crystal  space group  case  theory  remark  result  measured
zinc-blende ZnSe (110) surface  -  15.9 Å film  PBEsol  -  EA 4.06 eV  electron affinity = 4.12 eV ((110) face, photoemission ionisation energy minus band gap)
ordered PbS0.5Se0.5 (100) surface  P4/nmm, no. 129  8.5 Å film  LDA  -  E_vac − E_VBM 4.80 eV  -
MoSi3C4 (11-20) surface  P3m1, no. 156  6.2 Å film  r2SCAN  -  E_vac − E_VBM 4.69 eV  -
zinc-blende gallium monophosphide (110) surface  -  9.7 Å film  PBE  -  E_vac − E_VBM 5.33 eV  ionisation energy = 5.95 eV ((110) face)
CsRbLu2Se4 (010) surface  C2/m, no. 12  6.3 Å film  PBE  -  mean nearest-neighbor separation 2.939 Å; geometric slab thickness excluding atomic radii 5.506 Å; minimum interatomic distance 2.664 Å  -
SnPtS4  C2/m, no. 12  nanosheet, 2 layers  HSE06@PBE  -  computed band gap 1.79 eV  -
WC-type niobium(III) nitride (11-20) surface  -  14.8 Å film  PBE  -  electronic DOS in a window of about ±0.2 eV centered on the Fermi energy 0.357 states/eV per atom  -
Pd2GeSi  Pm  -  PBE  doubtful: it includes the strain energy of another functional's geometry  E_f -0.48 eV per atom  -
arsenic(III) selenide  R-3m, no. 166  nanosheet, 2 layers  PBE+D3(BJ)  -  computed min. direct gap 0.556 eV  bulk As2Se3 (phase not stated): smallest direct gap = 2.0 eV (single crystal, 300 K, optical absorption)
ordered WS1.5Se0.5  Pmn21, no. 31  As substitutional on Se, 1 in 4  PBE+D3(BJ)  -  a-axis lattice constant 3.186 Å; unit-cell parameter b 12.21 Å; unit-cell edge length c 5.521 Å; mean dopant-site bond length (CN = 3) 2.544 Å; volume change per atom -0.879 %  -
Nb2SnPtS8  -  nanosheet  PBE  -  mean nearest-neighbor separation 2.466 Å; thickness between the outermost atoms 2.922 Å; a-axis lattice constant 7.077 Å; unit-cell parameter b 12.65 Å; average nearest-neighbor distance around Sn (CN = 6) 2.602 Å; average nearest-neighbor distance around Pt (CN = 6) 2.438 Å  -
NbWMo (11-20) surface  P3m1, no. 156  6.7 Å film  PBEsol  -  mean nearest-neighbor separation 2.681 Å; geometric slab thickness excluding atomic radii 4.544 Å; minimum interatomic distance 2.651 Å  -
iron diantimonide (001) surface  Pnnm, no. 58  4.7 Å film  PET-OMat-S (machine-learned potential)  -  specific surface energy 0.78 J/m^2  -
SrMn2P2 (11-20) surface  P-3m1, no. 164  3.8 Å film  r2SCAN  doubtful: it includes the strain energy of another functional's geometry  specific surface energy 0.81 J/m^2  -
fluorite-type AuIn2  -  Ag substitutional on Au, 25% Ag  PBEsol  -  electronic DOS in a window of about ±0.4 eV centered on the Fermi energy 0.326 states/eV per atom  -
Fe3Sn (110) surface  Fm-3m, no. 225  8.4 Å film  LDA  doubtful: it includes the strain energy of another functional's geometry  specific surface energy 1.99 J/m^2  -
B1 niobium(IV) carbide (001) surface  -  13.4 Å film  RPBE  -  electronic DOS in a window of about ±0.2 eV centered on the Fermi energy 0.342 states/eV per atom  -
InGa2As3 (010) surface  Imm2, no. 44  18.3 Å film  PBE+D3  -  EA 4.16 eV  -
Ge3CSi4O16  C2, no. 5  -  r2SCAN  -  V/N 13.3 Å³ per atom  -
cubic strontium difluoride (110) surface  -  10.2 Å film  PBE  -  E_vac − E_VBM 6.42 eV  SrF2 (Fm-3m): ionisation energy = 10.96 eV (printed as work function, counted from valence band top)
WMoGe2Si2 (010) surface  Amm2, no. 38  4.6 Å film  PBE  -  workfunction 4.44 eV  -
Ti2SeS  P-6m2  -  r2SCAN  -  electronic DOS in a window of about ±0.2 eV centered on the Fermi energy 0.595 states/eV per atom; average Fermi velocity 2.374 10⁵ m/s  -
Mn3Al (110) surface  Fm-3m, no. 225  4.0 Å film  PBE  not the ground state; doubtful: the cells may be in different spin or electronic states, so their differences needn't come from the stated change  magnetization M 0.74 μB per atom  -
InGa2Sb3 (010) surface  Cm, no. 8  13.5 Å film  PBEsol  -  E_vac − E_VBM 4.42 eV  -